Computed values

crystal & space group & case & lab value & functional & remark & volume [Å³/atom] \\
\hline
Ag2CdSnSe2Te2 & Aem2 & - & - & PET-OMat-S (machine-learned potential) & - & 32.1 \\
FeCo$_3$Al$_2$ & P4/mmm, #123 & - & - & WC & - & 11.3 \\
GeO$_2$ (germania) & P2$_1$, #4 & - & GeO2 (P42/mnm): volume 9.26 Å³/atom (diffraction) & PET-OMAD-S (machine-learned potential) & - & 16.3 \\
Mg$_2$CdZnTe$_4$ & Cm, #8 & - & - & PBEsol & - & 32.2 \\
Cd$_4$Se$_2$STe & I$\bar{4}$2m, #121 & - & - & PBEsol & - & 28.7 \\
ZrSe$_3$ (zirconium triselenide) & Cmcm, #63 & at 4.5 GPa & ZrSe3 (P21/m) at ambient pressure: volume 23.74 Å³/atom (diffraction) & GFN1-xTB (tight binding) & - & 20.2 \\
PtZr$_2$S$_3$Se$_3$ & R3, #146 & - & - & MACE-MPA-0+D3(BJ) (machine-learned potential) & - & 22.5 \\
InSnO$_3$ & P$\bar{3}$1m, #162 & - & - & LAK & - & 17.7 \\
vacancy-ordered double perovskite Rb$_2$SeBr$_6$ & Fm$\bar{3}$m, #225 & - & - & PET-OMAD-S (machine-learned potential) & - & 31.9 \\
HfNi$_2$Ru$_4$Zn & Amm2, #38 & - & - & PBEsol & - & 13.5 \\
ZrTaHf$_6$ & Amm2, #38 & - & - & PBEsol & - & 21.2 \\
CsCdSbP$_2$ & C2/m, #12 & - & - & PET-MAD-S 1.6 (machine-learned potential) & - & 30.8 \\
Sr2ZnH6 & P-3m1 & - & - & r²SCAN & - & 11.4 \\
Ga$_6$AlBN$_4$As$_4$ & P1, #1 & -1.5% biaxial strain in the (001) plane & - & vdW-DF2 & doubtful: this method may have relaxed the cell to another structure than the given one & 17.5 \\
U$_4$ReOsAl$_6$ & P$\bar{3}$m1, #164 & +3% uniaxial strain along [0001] & - & r²SCAN & doubtful & 19.1 \\
In4NPSb2 & R3m & -1.5% biaxial strain in the (0001) plane & - & MACE-MPA-0 (machine-learned potential) & - & 27.6 \\
C$_{10}$H$_6$Ga$_2$F$_4$N$_4$ & C2/m, #12 & - & - & r2SCAN+D3(BJ) & - & 11.7 \\
Ba$_2$Li$_6$In & P$\bar{3}$m1, #164 & -1.5% uniaxial strain along [0001] & - & LDA & - & 26.2 \\
InBr (indium(I) bromide) & Pm$\bar{3}$m, #221 & - & InBr (Cmcm): volume 32.67 Å³/atom (diffraction) & PET-MAD-S 1.6 (machine-learned potential) & - & 31.5 \\
AsFCl2 & Cm & at 4 GPa & - & PET-MAD-S 1.6+D3(BJ) (machine-learned potential) & doubtful: it relaxed to a cell whose proportions differ from the given one's by over 8% & 20.7 \\
alpha-tin monoselenide & Pnma, #62 & - & SnSe (Fm-3m): volume 27.27 Å³/atom (diffraction) & r2SCAN+rVV10 & - & 27.4 \\
Si$_4$GeSSe$_9$ & Cm, #8 & - & - & rev-vdW-DF2 & - & 21.7 \\
Y3PdLi2 & P4/mmm & - & - & r²SCAN & - & 24.2 \\
In$_4$BNP$_4$ & R3m, #160 & -2.4% uniaxial strain along [0001] & - & PET-OMat-S+D3(BJ) (machine-learned potential) & - & 20.3 \\